Computed values

formula & space group & case & theory & remark & result & measured \\
\hline
FeB-type HfSi & Pnma & (100) surface, 10.2 Å film & DFT (PBEsol) & - & mean nearest-neighbor separation 2.543 Å; vertical distance between the film's topmost and bottommost nuclei 8.630 Å; minimum interatomic distance 2.425 Å & - \\
Al$_{4}$GaSb$_{5}$ & R3m & neutral gallium self-interstitial (Ga$_{\mathrm{i}}$), 40-atom supercell & DFT (PBEsol) & - & theoretical maximum gap around the Fermi energy 0.663 eV; theoretical highest occupied to lowest unoccupied eigenvalue gap 0.000 eV & Al0.8Ga0.2Sb (alloy, F-43m): band gap 1.49 eV (300 K, cast ingot, p-type 8.6e17 to 2.8e18 cm-3, optical) \\
Cd$_{2}$P$_{3}$I(0 0 1) & C2/c & film thickness 7.4 Å & DFT (PBEsol) & - & surface energy σ 0.7 J m⁻² & - \\
Al$_{5}$YN$_{6}$ & P3m1 & substitutional germanium impurity at the aluminum site (GeAl) (site 2 of 5), substitution level 1/15 & optB88-vdW & - & net spin magnetisation per cell 0.920 μB; maximum local spin moment 0.191 μB & - \\
Al$_{12}$Mo$_{2}$NbTa & Pmmm & - & DFT (r2SCAN) & - & lattice parameter a 3.791 Å; b lattice parameter 7.664 Å; cell length c 8.410 Å & - \\
InTe & - & (110)-oriented film, approximately 11 Å thick & DFT (PBE) & doubtful & density of states within about 0.2 eV of the Fermi energy 0.498 states/eV per atom & - \\
Cd$_{2}$BeSSe$_{2}$(0 1 0) & Imm2 & film thickness 18.4 Å & HSE06@PBE & - & E$_{vac}$ − E$_{VBM}$ 6.0 eV & - \\
FeSe & P4/nmm & - & DFT (PBE) & doubtful & density of states within about 0.2 eV of the Fermi energy 0.755 states/eV per atom; average band velocity magnitude at E$_{F}$ 2.499 10⁵ m/s & - \\
Cu & - & (111)-oriented film, approx. thickness 10 Å, Ni instead of the outermost Cu & DFT (LDA) & doubtful & spin polarization near the Fermi level -38.85 %; maximum local spin moment 0.235 μB & - \\
CoFeTaSc(1 1 0) & P4mm & film thickness 6.5 Å & DFT (PBE) & - & mean nearest-neighbor separation 2.554 Å; vertical distance between the film's topmost and bottommost nuclei 4.745 Å; minimum interatomic distance 2.438 Å & - \\
TiSiC$_{2}$(11-20) & P3m1 & film thickness 8.0 Å & DFT (PBE) & - & mean nearest-neighbor separation 1.899 Å; vertical distance between the film's topmost and bottommost nuclei 6.719 Å; minimum interatomic distance 1.791 Å & - \\
TaNb$_{2}$CN$_{2}$(1 1 0) & I4mm & film thickness 4.4 Å & DFT (r2SCAN) & - & surface energy σ 1.3 J m⁻² & - \\
TiHf$_{3}$C$_{2}$N$_{2}$ & P4mm & - & PET-OMAD-S (machine-learned potential) & - & C44 135.8 GPa & - \\
FeCoNi & I4mm & (100) surface, 3.7 Å film & DFT (PBE) & - & vacuum work function 4.3 eV & - \\
monoclinic VBiO$_{4}$ & - & - & SevenNet-0 (machine-learned potential) & - & atomic volume 13 Å³/atom & volume 12.93 Å³/atom (4 K, diffraction) \\
In$_{2}$NP(11-20) & P3m1 & film thickness 7.8 Å & PBE+D3(BJ) & - & E$_{vac}$ − E$_{VBM}$ 5.3 eV & - \\
Au$_{2}$K$_{2}$GeSe$_{4}$ & - & (010)-oriented film, around 10 Å in thickness, indices relative to the ordered structure's axes, outermost Se exchanged for S & DFT (r2SCAN) & - & E$_{vac}$ − E$_{CBM}$ 3.5 eV & - \\
Al5P3Sb2 & Cm & - & DFT (PBEsol) & - & enthalpy of formation -0.3 eV per atom & - \\
delafossite ScCuO$_{2}$(10-10) & R-3m & film thickness 5.5 Å & DFT (PBEsol) & - & E$_{vac}$ − E$_{VBM}$ 5.3 eV & - \\
B2 CsCl & - & - & HSE06@PBE & - & theoretical band-gap energy 6.6 eV & band gap 8.2 eV \\
Zr$_{2}$HfN$_{3}$(0 1 0) & Immm & film thickness 6.8 Å & DFT (PBEsol) & - & density of states within about 0.2 eV of the Fermi energy 0.334 states/eV per atom & - \\
Cd$_{2}$AgCCl & Pm & neutral cadmium-site vacancy (VCd), relative to the pure elements, supercell of 30 atoms & DFT (PBE) & - & E$_{form}$ 1.4 eV & - \\
wurtzite GaSb(10-10) & - & film thickness 3.8 Å & DFT (PBE) & - & E$_{vac}$ − E$_{VBM}$ 5.0 eV & GaSb (F-43m): ionisation energy 4.76 eV \\
NiCo$_{3}$Si$_{4}$ & R3 & - & MACE-MPA-0 (machine-learned potential) & - & atomic volume 11 Å³/atom & - \\